Calculated properties

| compound | space group | case | theory | remark | result | experiment |
|---|---|---|---|---|---|---|
| hexagonal diamond Si | - | P = 8 GPa | GGA-PBEsol | - | second-order elastic constant C44 44.80 GPa; Poisson's ratio (Voigt–Reuss–Hill average) 0.292; aggregate compressional wave velocity VP 9.092 km s⁻¹; polycrystalline shear wave velocity 4.926 km s⁻¹; Debye temperature from elastic wave velocities 617.6 K | Si (3-layer polytype, Fd-3m) at ambient pressure: Debye temperature 625 K (calorimetric, fitted where Cm = half of 3R); Si (Fd-3m) at ambient pressure: longitudinal speed of sound 8.47 km/s; Si (cubic, Fd-3m) at ambient pressure: Poisson's ratio 0.28, transverse speed of sound 5.3 km/s |
| Al3N2P | P3m1 | keeping the Ga3N2P lattice | r2SCAN meta-GGA | - | density of states N(E) averaged over approximately EF ± 0.2 eV 0.046 states/eV per atom | - |
| Rb4BrF3 | Pm-3m | - | GGA-PBEsol | doubtful | directionally averaged hole effective mass (harmonic mean) 1.399 m0 | - |
| rutile SnO2 | - | - | r2SCAN+D3(BJ) | - | volume 12.1 Å^3/atom | volume 11.91 Å³/atom (diffraction) |
| Zr2CN | R-3m | - | GGA-PBEsol | - | ρ(300 K) 11.7 micro-ohm cm | - |
| TaW3 | Pm-3m | keeping the TaCo3 lattice | optB86b-vdW | - | calculated E_gap 0.00 eV | - |
| β-MgPd3 | Pm-3m | - | GGA-PBEsol | - | volume 14.9 Å^3/atom | - |
| IrPd | P4/mmm | - | r2SCAN meta-GGA | - | density of states N(E) averaged over approximately EF ± 0.4 eV 1.240 states/eV per atom | - |
| ScAl2N3 | P3m1 | - | r2SCAN+SOC | - | directionally averaged hole effective mass (harmonic mean) 1.780 m0 | - |
| AuGa2 | Fm-3m | - | PET-OMAD-S (machine-learned potential) | - | G_Hill 11.71 GPa; Young's modulus (Voigt–Reuss–Hill average) 33.59 GPa; second-order elastic constant C11 92.97 GPa; second-order elastic constant C12 80.07 GPa; second-order elastic constant C44 17.45 GPa; Poisson's ratio (Voigt–Reuss–Hill average) 0.434 | - |
| B3 BeSe | - | - | PBE+D3 | - | volume 17.0 Å^3/atom | - |
| cubic BAs | - | P = 8 GPa | GW (G0W0@PBE) | - | calculated E_gap 1.72 eV | BAs (zincblende, F-43m) at ambient pressure: band gap 1.83 eV (single crystal, UV-Vis transmission) |
| WRe | Pm-3m | - | GGA-PBEsol | doubtful | mean carrier speed at the Fermi energy 6.013 10⁵ m/s | - |
| TiMo2 | I4/mmm | - | GGA-PBEsol | - | ρ × λ (directional average) 7.421 10⁻¹⁶ Ω m²; basal-plane resistivity scaling figure of merit (ρ0λ) 6.031 10⁻¹⁶ Ω m²; Poisson's ratio (Voigt–Reuss–Hill average) 0.306; aggregate compressional wave velocity VP 6.220 km s⁻¹; polycrystalline shear wave velocity 3.290 km s⁻¹; Debye temperature from elastic wave velocities 440.8 K | - |
| Ir3Cu | P-6m2 | - | GGA-PBEsol | - | bulk modulus B 315 GPa | - |
| α-quartz SiO2 | P3121 | - | LAK | - | calculated E_gap 6.55 eV | band gap 9.0 eV (quartz, approximate) |